DFT results

monoclinic GeSi2 in #12 by PBE -> atomic volume 21.5 Å3/atom
orthorhombic ClGaTe in #58 by r²SCAN+D3(BJ) -> atomic volume 28.8 Å3/atom; vs experiment: volume = 28.80 Å³/atom (diffraction)
monoclinic AlGaPSb in #6 by PBE+D3 -> atomic volume 24.9 Å3/atom
cubic Ta5In3 intermetallic in #229 by PET-OMAD-S (machine-learned potential) -> atomic volume 18.5 Å3/atom